DFT results

Q: What does GGA-PBEsol give for Ni3Pt2Rh3Fe8 [Amm2] (on the lattice of Fe8Co3Pt2Ni3)?
A: The density of states within about 0.4 eV of the Fermi level is 1.088 states/eV per atom, the spin polarisation near the Fermi level is -0.09 % and the largest spin moment on one atom is 2.586 μB.

Task: estimate the r2SCAN+rVV10 result for Ta2MoSe3Te3 [P3m1].
Answer: volume 24 Å³ per atom

Q: What does HSE give for ZnAgTe2 [I-42d] (-1.5% uniaxial strain along [110])?
A: The calculated band gap is 0.0 eV.

Q: What does HSEsol give for Ga4CuIr3La2 [P-4m2] (+2% biaxial strain in the (110) plane)?
A: The calculated band gap is 0.0 eV.

Q: What does HSE give for AlInO3 [R3c] (-1% biaxial strain in the (0001) plane)?
A: The calculated band gap is 4.2 eV.

Task: estimate the r²SCAN result for Rb4CuAgP2 [Cm].
Answer: volume 30 Å³ per atom

Q: What does GGA-PBEsol give for Ru2Ir4CoCu [C222]?
A: The lattice constant a is 5.264 Å, the lattice constant b is 7.563 Å, the lattice constant c is 5.272 Å, the density is 17.30 g/cm³ and the mean distance to the nearest neighbour is 2.624 Å.

Task: estimate the GGA-PBEsol result for ZnCrHf2 [P4/mmm] (on the lattice of Ti2CrZn).
Answer: elastic constant C13 206.7 GPa, elastic constant C33 283.2 GPa, elastic constant C44 74.42 GPa, Poisson's ratio (Hill average) 0.367, longitudinal speed of sound in a polycrystal 4.989 km/s and transverse speed of sound in a polycrystal 2.289 km/s

Q: What does HSE give for GeSe2 [I-42d]?
A: The mean electron effective mass is 0.67 electron masses.

Q: What does DFT-LDA give for Lu2Pt3PdGa2 [P3m1]?
A: The density of states within about 0.2 eV of the Fermi level is 0.506 states/eV per atom.

Q: What does GFN1-xTB (tight binding) give for 3R-molybdenum(IV) selenide (remark: doubtful: it relaxed to a cell whose proportions differ from the given one's by over 8%)?
A: The mean electron effective mass is 0.96 electron masses.
In experiments on MoSe2 (1H monolayer, P63/mmc), the electron mass is 0.8 m_e (monolayer, temperature dependence of Shubnikov-de Haas oscillation amplitude).

Task: estimate the r²SCAN result for InLa6Ge2 [P-62m].
Answer: formation energy -0.6 eV per atom